MgZnS2 [R3m]
functional: HSE
calculated bandgap: 3.67 eV

half-Heusler ZrIrSb
functional: GGA-PBEsol
static dielectric constant: 22.1

Ag4IrCu [I422, #97], at the lattice parameters of Mg4IrCu
functional: rev-vdW-DF2
electronic DOS in a window of about ±0.2 eV centered on the Fermi energy: 0.504 states/eV per atom

Pt4Pd3Si [I4/mmm], +1.12% shear strain between [110] and [001]
functional: r²SCAN
electronic DOS in a window of about ±0.2 eV centered on the Fermi energy: 0.959 states/eV per atom
E(ε) − E(0): 0.445 meV/atom
shearing stress (τ): 0.879 GPa

HgMgSe2 [Pmc21, #26], +2.4% equibiaxial strain in (001)
functional: vdW-DF3-opt1
V/N: 28.4 A^3/atom

Cd2Pb2SnS5 [R3m, #160]
functional: HISS
V/N: 23.3 A^3/atom

L1₂-ordered Pt3Ag, +1.6% equibiaxial strain in (001)
functional: r²SCAN
electronic DOS in a window of about ±0.2 eV centered on the Fermi energy: 0.880 states/eV per atom
average electron speed at the Fermi level: 4.323 10⁵ m/s
E(ε) − E(0): 4.415 meV/atom
average in-plane normal stress (+ tensile, − compressive): 2.538 GPa

Al4P3As [I-42m, #121], +2.4% [001] uniaxial strain
functional: GGA-PBEsol
V/N: 21.2 A^3/atom

CsNO3 [R32]
functional: r²SCAN0
V/N: 23.0 A^3/atom
experiment: CsNO3 (P31): volume 18.00 Å³/atom (diffraction)

InGa3Te3S [P3m1, #156], +2% biaxial strain in (0001), no Poisson relaxation
functional: MN15
calculated bandgap: 2.10 eV

Ti3MoSi2 [Fmm2]
functional: PET-MAD-S 1.6 (machine-learned potential)
bulk modulus B: 145 GPa

TiSe2 [Pbcn, #60], -0.8% equibiaxial strain in (001)
functional: HSE
calculated minimum direct band gap: 0.554 eV
experiment: TiSe2 (P-3c1): band gap 0.09 eV (film, 3 layers, 10 K, ARPES)